First-principles data

Q: What does r2SCAN meta-GGA give for Sc2Ni2Si (Fdd2, #43)?
A: The computed energy gap is 0.00 eV.

Task: estimate the G₀W₀@r2SCAN result for TaSbO3 (C2/m, #12) (start: r²SCAN).
Answer: smallest direct energy gap from single-shot GW with r²SCAN orbitals and eigenvalues 1.93 eV and Eg,dir − Eg (G0W0 on r2SCAN) 0.10 eV

Task: estimate the r2SCAN meta-GGA result for RhIr2B3 (P63/mmc, #194).
Answer: density 13.92 g/cm³, energy above the convex hull of competing phases 19 meV/atom, cohesive energy Ec 6.68 eV/atom and DOS at the Fermi level 0.13 per eV per atom

Q: What does HSEsol give for Li3PSe4 (P-43m, #215)?
A: The volume per atom is 30.4 Å^3/atom.

Task: estimate the r2SCAN+rVV10 result for ordered Hg0.75Zn0.25Se (I-42m, #121).
Answer: bulk modulus B0 55 GPa

Q: What does HSE06 hybrid DFT give for BaCd2P2 (P-3m1, #164)?
A: The computed Eg^dir is 1.54 eV.
Measurements on BaCd2P2 (P-3m1) find a band gap of 1.46 eV (powder, photoluminescence).

Q: What does HSE06 hybrid DFT give for CsPaSe3 (P63/mmc, #194)?
A: The computed Eg^dir is 1.42 eV.

Task: estimate the r2SCAN meta-GGA result for CsKTa2O6 (C2/m).
Answer: bulk modulus B0 62 GPa

Q: What does r2SCAN+rVV10 give for AgBa2InO4 (P4/mmm)?
A: The density is 6.35 g/cm³, the energy above the convex hull of competing phases is 28 meV/atom and the cohesive energy Ec is 4.81 eV/atom.

Task: estimate the r2SCAN+U result for Ba2CoO4 (C2/m, #12).
Answer: density 5.52 g/cm³

Task: estimate the r2SCAN meta-GGA result for NiRhZnAl (F-43m, #216).
Answer: bulk modulus B0 189 GPa

Task: estimate the the RPA on formation and cohesion (on PBEsol's orbitals) result for La2PtSi2 (C2/m, #12).
Answer: ΔEf^RPA -0.95 eV/atom

Task: estimate the G₀W₀@r2SCAN result for MgGe(BO3)2 (P-31c, #163) (start: r²SCAN).
Answer: smallest direct energy gap from single-shot GW with r²SCAN orbitals and eigenvalues 7.16 eV and Eg,dir − Eg (G0W0 on r2SCAN) 0.00 eV

Task: estimate the r2SCAN+U result for spinel CoMn2O4.
Answer: volume per atom 10.9 Å^3/atom

Q: What does r2SCAN+U give for Cs2CoSiO4 (Cmc21, #36)?
A: The maximum local magnetic moment is 2.47 Bohr magnetons, the net magnetization is 0.00 T and the energy of the lowest non-ferromagnetic order relative to the ferromagnetic state is -2 meV per magnetic atom.

Q: What does r2SCAN+U give for Cs3NiO2(O2)2 (P-1, #2) (remark: the magnetic order is undecided)?
A: The maximum local magnetic moment is 0.80 Bohr magnetons, the net magnetization is 0.15 T and the energy of the lowest non-ferromagnetic order relative to the ferromagnetic state is 0.0 meV per magnetic atom.

Q: What does r2SCAN meta-GGA give for Ni2ZnB (Amm2, #38)?
A: The volume per atom is 9.8 Å^3/atom.

Q: What does r2SCAN meta-GGA give for BPO4 (I-43d, #220)?
A: The volume per atom is 11.1 Å^3/atom.
In experiments on BPO4 (P3121), the volume is 9.48 Å³/atom (diffraction).

Task: estimate the r2SCAN+rVV10 result for TlOCl (P4/nmm, #129).
Answer: formation enthalpy -0.82 eV/atom

Task: estimate the r2SCAN+rVV10 result for RbAlSiO4 (P63).
Answer: shear modulus G 44 GPa and Young's modulus 109 GPa

Task: estimate the r2SCAN+U+rVV10 result for MnSiF7 (P21).
Answer: formation enthalpy -3.06 eV/atom

Task: estimate the DFT (PBE) result for Cs2PbTe2 (Cmc21).
Answer: density 4.62 g/cm³ and cohesive energy Ec 2.66 eV/atom

Q: What does HSE06 hybrid DFT give for LiZnSbO4 (Imma)?
A: The computed energy gap is 3.49 eV.

Q: What does r2SCAN meta-GGA give for GdCmO3 (P-3m1, #164)?
A: The computed energy gap is 3.17 eV.